{"compound": "Hf3SiC", "space_group": "Cmcm", "system": "-0.8% biaxial strain in the (001) plane", "method": "BLYP", "DOS near E_F (about ±0.2 eV) [states/eV per atom]": 0.539}
{"compound": "LaAl4ScO9", "space_group": "Cm, monoclinic", "method": "DFT (PBEsol)", "remark": "doubtful", "m_e* [m₀]": 0.97}
{"compound": "ScMg3AlO6", "space_group": "R3m, rhombohedral", "method": "MACE-MPA-0 (machine-learned potential)", "E_f [eV per atom]": -3.06}
{"compound": "SrCaSnPbTe4", "space_group": "P2/m, monoclinic", "method": "PET-MAD-S 1.6 (machine-learned potential)", "E_f [eV per atom]": -1.16}
{"compound": "LaLu2O4", "space_group": "Cmcm, orthorhombic", "method": "HSE06 hybrid DFT", "volume per atom [Å3/atom]": 14.1}
{"compound": "ordered Mo0.5W0.5B2", "space_group": "R-3m, rhombohedral", "system": "R-3m ordered phase, 14% dissimilar pairs", "method": "r2SCAN meta-GGA", "lattice constant a [Å]": 3.013, "cell parameter along the c axis [Å]": 41.87, "density [g/cm³]": 9.776, "⟨d_NN⟩ [Å]": 1.935}
{"compound": "stannite Cu2ZnSiS4", "method": "r2SCAN meta-GGA", "volume per atom [Å3/atom]": 17.9, "observed": "Cu2ZnSiS4 (Pmn21): volume = 18.26 Å³/atom (296 K, diffraction)"}
{"compound": "Ti2BiAs", "space_group": "R-3m", "system": "on the lattice of Zr2BiAs", "method": "HSE06 hybrid DFT", "elastic stiffness constant C13 [GPa]": 20.24, "elastic stiffness constant C33 [GPa]": 88.30, "elastic stiffness constant C44 [GPa]": 26.09, "polycrystalline Poisson's ratio ν (Hill average)": 0.286, "polycrystalline longitudinal elastic wave velocity v_l [km s⁻¹]": 3.377, "polycrystalline transverse sound velocity [km s⁻¹]": 1.848}
{"compound": "ordered In0.875Al0.125Sb", "space_group": "Pmm2, orthorhombic", "method": "PET-OMAD-S (machine-learned potential)", "E_f [eV per atom]": 0.00}
{"compound": "Ga4Al2P3As3", "space_group": "Pm, monoclinic", "system": "+1.2% uniaxial strain parallel to [100]", "method": "HSE06@PBE", "computed energy gap [eV]": 1.83}
{"compound": "TiNbMo3Al3", "space_group": "Pmm2", "system": "+1.5% shear strain between [100] and [001]", "method": "v2-sregTM", "computed energy gap [eV]": 0.00}
{"compound": "K4InBrCl4", "space_group": "Cm, monoclinic", "system": "(001) plane strained biaxially by -1.2%", "method": "AM05", "computed energy gap [eV]": 3.26}
{"compound": "Co2B", "space_group": "I4/mcm, tetragonal", "system": "+0.5% uniaxial strain parallel to [110]", "method": "DFT (PBEsol)", "lattice constant a [Å]": 4.910, "cell parameter along the c axis [Å]": 4.176, "density [g/cm³]": 8.491, "⟨d_NN⟩ [Å]": 2.101, "minimum distance from Co to its nearest neighbors [Å]": 2.103, "distance from Co to its farthest first-shell neighbor [Å]": 2.653, "observed": "unstrained Co2B (C16 (CuAl2 type), I4/mcm): a = 5.012, c = 4.22 Å; unstrained Co2B (I4/mcm): density = 8100 kg/m³, or 8.1 g/cm³"}
{"compound": "ZnMn2TiO6", "space_group": "R3, rhombohedral", "method": "HSE06 hybrid DFT", "remark": "doubtful", "m_e* [m₀]": 2.48}
{"compound": "V3MoC4", "space_group": "P4/mmm, tetragonal", "system": "at the lattice parameters of V3CrC4", "method": "HSEsol", "bulk modulus B [GPa]": 479}
{"compound": "Na4CuP2", "space_group": "R-3m, rhombohedral", "method": "DFT (PBEsol)", "DOS near E_F (about ±0.2 eV) [states/eV per atom]": 0.497}
{"compound": "InAl2BN4", "space_group": "P2/m, monoclinic", "method": "DFT-LDA", "computed direct gap E_g,dir [eV]": 1.451}
{"compound": "HfZrCo2Pt2Zn2", "space_group": "P-4m2, tetragonal", "method": "DFT (PBEsol)", "total magnetic moment per atom [Bohr magnetons per atom]": 0.24}
{"compound": "MgPd6Ga", "space_group": "P4/mmm, tetragonal", "method": "MACE-MPA-0 (machine-learned potential)", "remark": "without LO-TO splitting", "maximum zone-center phonon frequency (no LO-TO splitting) [cm^-1]": 234}
{"compound": "RhZn7", "space_group": "Fm-3m, cubic", "method": "RPA@r2SCAN", "remark": "doubtful: it includes the strain energy of another functional's geometry", "E_f [eV per atom]": -0.19}
{"compound": "YAgTe2", "space_group": "P-3m1, trigonal", "method": "DFT (PBEsol)", "bulk modulus B [GPa]": 58}
{"compound": "In4GaN5", "space_group": "I-4", "system": "+1.2% biaxial strain in the (001) plane", "method": "r2SCAN+D4", "energy relative to the unstrained structure [meV atom⁻¹]": 2.009, "⟨σ_∥⟩ (tension positive) [GPa]": 1.819}
{"compound": "TiCoCu", "space_group": "I4mm", "system": "+2.4% biaxial strain in the (001) plane", "method": "DFT (PBEsol)", "lattice constant a [Å]": 3.106, "cell parameter along the c axis [Å]": 7.833, "density [g/cm³]": 7.488, "⟨d_NN⟩ [Å]": 2.514, "minimum distance from Ti to its nearest neighbors [Å]": 2.503, "distance from Ti to its farthest first-shell neighbor [Å]": 3.106}
{"compound": "MgGa2Te4", "space_group": "Aem2, orthorhombic", "method": "DFT (PBEsol)", "remark": "doubtful", "directional harmonic mean hole mass ⟨1/m_h*⟩⁻¹ [m₀]": 0.252}